formula & space group & experiment & theory & remark & bulk modulus K [GPa] \\
\hline
VAu & P4/nmm, #129 & - & GGA-PBEsol & - & 193 \\
BaYPt2 & P4/mmm & - & HSE & - & 68 \\
CdHg$_5$Se$_3$Te$_3$ & P3m1, #156 & - & PET-OMAD-S (machine-learned potential) & - & 44 \\
NaIrF$_6$ & R-3, #148 & - & GGA-PBEsol & doubtful: it relaxed to a cell whose proportions differ from the given one's by over 8% & 5 \\
Ba$_2$YSbO$_6$ & R-3, #148 & - & GAM & - & 125 \\
TiTaSi2 & P2/m & - & PET-OMat-S (machine-learned potential) & - & 140 \\
HgBeZn2S2Se2 & P2 & - & MACE-MPA-0 (machine-learned potential) & - & 60 \\
Al2PBi & I-42d & - & PET-MAD-S 1.6 (machine-learned potential) & - & 60 \\
In$_2$GaAl$_3$Sb$_6$ & P3m1, #156 & - & GGA-PBEsol & - & 49 \\
Ba$_2$TlInBr$_5$Cl & P1, #1 & - & GGA-PBEsol & - & 15 \\
BaPd$_2$Au$_4$ & I4/mmm, #139 & - & GGA-PBEsol & - & 120 \\
MnNi$_4$ & I4/m, #87 & - & r²SCAN & - & 188 \\
Sr$_2$CaSnTeSe$_3$ & Pm, #6 & - & GGA-PBEsol & - & 46 \\
CsHgBrCl$_2$ & P2$_1$/m, #11 & - & PET-MAD-S 1.6 (machine-learned potential) & - & 9 \\
BaBeSi & Pnma, #62 & - & r²SCAN & - & 41 \\
CaInGe & C2/m, #12 & - & SevenNet-0 (machine-learned potential) & - & 41 \\
Au$_4$Pd$_3$ & I4/mmm, #139 & - & SevenNet-l3i5 (machine-learned potential) & - & 133 \\
RuB & Immm & RuB (P-6m2): bulk modulus 261 GPa (powder) & r²SCAN & - & 306 \\
Ta3Nb3Mo2WMn3 & Imm2 & - & MACE-MPA-0 (machine-learned potential) & - & 259 \\
CoCu$_2$ & P-62m, #189 & - & EAM (force field) & - & 129 \\
Ti$_6$Au$_4$InPb & I4/mmm, #139 & - & MACE-MPA-0 (machine-learned potential) & - & 110 \\
HfCoGe & P4/nmm, #129 & - & MACE-MPA-0 (machine-learned potential) & - & 158 \\
Ca$_2$Si$_3$ & Immm, #71 & - & GGA-PBEsol & - & 64 \\
HfTi$_2$Ru$_3$ & P4/mmm, #123 & - & GGA-PBEsol & - & 225 \\